| Formula | Symmetry | System | Functional | Remark | Result | observed |
|---|---|---|---|---|---|---|
| Ti2HfSn | Cmcm | - | r²SCAN | - | ΔE$_f$ -0.34 eV per atom | - |
| In$_2$MgSe$_4$ | P$\bar{4}$2m | - | HISS | - | theoretical E$_g$ 2.40 eV | - |
| Ru$_2$Si$_3$ | I4/mmm | - | HSE06 | - | average volume per atom 12.9 Å3/atom | Ru2Si3 (P-4c2): volume = 13.47 Å³/atom (diffraction) |
| Mg$_3$PbTeSSe$_2$ | Cm | - | r²SCAN | - | average high-frequency dielectric constant 5.596; mean long-wavelength refractive index 2.366 | - |
| PbRaLi$_2$Se$_4$ | I$\bar{4}$2m | - | PBEsol | - | bulk modulus B 33 GPa | - |
| TaGeSe$_2$ | P$\bar{6}$m2 | - | HSE06 | - | ΔE$_f$ -0.51 eV per atom | - |
| awaruite (FeNi$_3$) | - | -1.2% (001) biaxial strain | optB88-vdW | - | average volume per atom 10.9 Å3/atom | unstrained FeNi3 (Pm-3m): volume = 11.14 Å³/atom (diffraction) |
| AlIn$_3$P$_3$As | Cm | - | r²SCAN | - | density 4.489 g/cm³; ⟨d$_{NN}$⟩ 2.478 Å; length of lattice vector a 13.70 Å; unit-cell parameter b 4.130 Å; lattice parameter c 7.162 Å; β (conventional cell) 99.97 degrees | - |
| Al$_4$In$_4$PAs$_7$ | R3m | - | PET-MAD-S 1.6 (machine-learned potential) | without LO-TO splitting | ω$_{max}$(Γ) 428 1/cm | - |
| Ni$_3$Pt | R$\bar{3}$m | - | HISS | - | electronic density of states near the Fermi level (within about 0.2 eV) 0.171 states/eV per atom; spin polarization near the Fermi level 37.82 %; largest on-site spin moment 1.197 μ_B | - |
| LiKGeF$_6$ | P312 | - | LDA | doubtful: it includes the strain energy of another functional's geometry | ΔE$_f$ -2.95 eV per atom | - |
| ZnHgCd$_2$STe$_3$ | Amm2 | - | r²SCAN+SOC | doubtful: the gap is so narrow that the bands may be crossed or inverted | theoretical E$_g$ 0.03 eV | - |
| TiMoNbIr | F-43m | - | PBEsol | - | average volume per atom 15.3 Å3/atom | - |
| spinel Ni$_2$GeO$_4$ | - | under an applied pressure of 4 GPa | PBEsol | - | net magnetic moment μ 0.57 Bohr magnetons per atom | - |
| Ta$_2$P$_2$TeSe | C2 | - | PET-MAD-S 1.6 (machine-learned potential) | - | average volume per atom 18.6 Å3/atom | - |
| AgCdScY | P4mm | - | r²SCAN | - | ab-plane ρ × λ 11.92 10⁻¹⁶ Ω m²; ρλ figure of merit for c-axis transport 24.59 10⁻¹⁶ Ω m² | - |
| Al$_3$WHf$_2$ | R$\bar{3}$m | under uniaxial strain of +3% in the [0001] direction, other dimensions fixed | r²SCAN | - | ⟨d$_{NN}$⟩ 2.792 Å; d$_{min}$(W–first shell) 2.713 Å; distance from tungsten to the furthest atom in its first coordination sphere 2.713 Å | - |
| Ga$_2$MoTa$_3$C$_2$ | P3m1 | - | MACE-MPA-0 (machine-learned potential) | - | ΔE$_f$ -0.45 eV per atom | - |
| VCsOCl$_4$ | C2 | - | r²SCAN+D3(BJ)-ATM | doubtful: it includes the strain energy of another functional's geometry | ΔE$_f$ -1.90 eV per atom | - |
| Au$_3$PdTi$_2$ | P4mm | fixed Zr$_2$PdAu$_3$ cell | HSE06 | - | theoretical E$_g$ 0.00 eV | - |
| NiO2 | P63mc | - | rVV10 | doubtful: it relaxed to a cell whose proportions differ from the given one's by over 8% | theoretical E$_g$ 0.75 eV | - |
| Sr$_3$OTe$_2$ | P$\bar{3}$m1 | - | DD-r²SCANH | - | theoretical E$_g$ 2.56 eV | - |
| YRu2Sb2 | I4/mmm | - | PBEsol+SOC | - | theoretical E$_g$ 0.00 eV | - |
| FeCa$_2$O$_3$ | P$\bar{3}$m1 | - | PBEsol | - | average volume per atom 11.9 Å3/atom | - |
| CaSrSSe | R3m | - | r²SCAN+D3(BJ)-ATM | without LO-TO splitting | ω$_{max}$(Γ) 240 1/cm | - |
| InAgSTe | I2$_1$2$_1$2$_1$ | - | PET-MAD-S 1.6 (machine-learned potential) | - | average lattice thermal conductivity at room temperature 0.395 W/m·K; Tr(κ$_L$)/3 at room temperature with zero isotopic mass variance 0.395 W/m·K | - |
| GaInSc$_3$N$_5$ | Imm2 | - | PBEsol | - | ΔE$_f$ -1.19 eV per atom | - |
| TiS$_2$ | R3m | - | rVV10 | - | minimum optical phonon frequency ω$_{min}$ at the Γ point (imaginary modes negative) 103.3 1/cm | - |
| dolomite (MgCaC$_2$O$_6$) | - | +1.5% [0001] uniaxial strain | PBEsol | - | theoretical E$_g$ 5.00 eV | - |
| P$_2$Te$_5$ | Fdd2 | - | PBEsol | doubtful | average high-frequency dielectric constant 14.38; mean long-wavelength refractive index 3.791 | - |
| AlN | Fm-3m | +2.4% shear strain between [110] and [001] | HSE06 | - | theoretical E$_g$ 5.78 eV | unstrained AlN (hexagonal): band gap = 6.2 eV (300 K, direct) |
| BiAlCa$_2$O$_6$ | R3 | - | PBEsol | - | minimum optical phonon frequency ω$_{min}$ at the Γ point (imaginary modes negative) 176.4 1/cm; average high-frequency dielectric constant 4.422; mean long-wavelength refractive index 2.103; birefringence (n$_e$ − n$_o$) -0.187 | - |